Computed values

Q: What does DFT (r2SCAN) give for ZrMoC2 in P4/mmm (on the lattice of TaMoC2)?
A: The bulk elastic modulus is 371 GPa.

In experiments on MnTe (NiAs type, P63/mmc), the ordered moment is 5 μB (for Mn).
Q: What does DFT (LDA) give for manganese monotelluride in R-3m, #166?
A: The DOS within ~0.4 eV of E<sub>F</sub> is 0.407 states/eV per atom and the maximum site-projected spin moment is 3.802 μ_B.

Task: estimate the DFT (PBEsol) result for YbYH<sub>2</sub>O<sub>4</sub> in Pm, #6.
Answer: density ρ 6.527 g cm⁻³, nearest-neighbor distance averaged over all atoms 1.599 angstrom, cell length a 4.242 angstrom, length of lattice vector b 3.557 angstrom, lattice constant c 5.852 angstrom and lattice angle β of the conventional cell 109.1 degrees

Task: estimate the HSE03 result for half-Heusler ZrCoSb in F-43m.
Answer: calculated band gap 1.39 eV

Task: estimate the HSE06@PBE result for HfZrGe<sub>4</sub>Si<sub>2</sub>O<sub>16</sub> in C2/m, #12 ((001) in-plane biaxial strain of -2.25%).
Answer: calculated band gap 3.83 eV

Task: estimate the DFT (r2SCAN) result for LaPrZn<sub>6</sub>Si<sub>4</sub> in P6/mmm, #191 ((0001) in-plane biaxial strain of +1.2%).
Answer: net magnetization 0.25 μB per atom

Q: What does EAM (force field) give for W5Co in Cmmm (at 7.5 GPa)?
A: The average volume per atom is 15.0 A^3/atom.

As measured, unstrained SiC (P63mc) has a volume of 10.34 Å³/atom (diffraction).
Task: estimate the DFT (r2SCAN) result for wurtzite carborundum (-0.5% axial strain in the [0001] direction).
Answer: average volume per atom 10.3 A^3/atom

Q: What does PET-OMAD-S (machine-learned potential) give for Na<sub>4</sub>AgAlSn<sub>2</sub> in C2/m, #12 (+2% axial strain in the [001] direction)?
A: The average volume per atom is 26.3 A^3/atom.

Task: estimate the DFT (PBEsol) result for AlBiFe₂O₆ in R3 (+1.5% uniaxial deformation along [0001]).
Answer: cell length a 5.178 angstrom, lattice constant c 14.06 angstrom, density ρ 6.767 g cm⁻³, nearest-neighbor distance averaged over all atoms 1.965 angstrom, shortest O–neighbor distance in the first coordination shell 1.911 angstrom and longest O bond length in the first coordination shell 2.118 angstrom

Task: estimate the DFT (PBE) result for Au<sub>2</sub>AlPbO<sub>4</sub> in P-6m2, #187 ((0001) in-plane biaxial strain of +2%).
Answer: DOS within ~0.4 eV of E<sub>F</sub> 0.242 states/eV per atom, energy relative to the unstrained structure 4.275 meV atom⁻¹ and ⟨σ<sub>∥</sub>⟩ (tension positive) 2.554 GPa

Task: estimate the r2SCAN+D3(BJ)-ATM result for WMoS<sub>2</sub>Se<sub>2</sub> in P-6m2, #187 (-0.75% axial strain in the [1-100] direction).
Answer: average volume per atom 19.3 A^3/atom

Q: What does vdW-DF-cx give for Ta<sub>4</sub>GeC<sub>3</sub> in P-43m, #215?
A: The calculated band gap is 0.00 eV.

Task: estimate the DFT (PBE) result for CdZnP4 in F222 (on the lattice of CdZnAs4).
Answer: nearest-neighbor distance averaged over all atoms 2.389 angstrom and mean distance between the phosphorus site and the 4 closest atoms 2.471 angstrom

Experimentally, unstrained Co0.5Pd0.5 (alloy, Fm-3m) has an ordered moment of 1.97 μB (for Co, magnetic diffuse neutron scattering).
Task: estimate the DFT (PBEsol) result for CoPd in P3m1 (+0.75% uniaxial strain along [1-100]).
Answer: DOS within ~0.2 eV of E<sub>F</sub> 0.937 states/eV per atom, DOS spin polarization near E<sub>F</sub> -67.34 %, maximum site-projected spin moment 1.941 μ_B, energy relative to the unstrained structure 0.555 meV atom⁻¹ and σ (uniaxial, tension positive) 1.863 GPa

Task: estimate the PET-MAD-S 1.6 (machine-learned potential) result for GaB<sub>6</sub>As<sub>5</sub>Sb<sub>2</sub> in R3m, #160.
Answer: average volume per atom 16.2 A^3/atom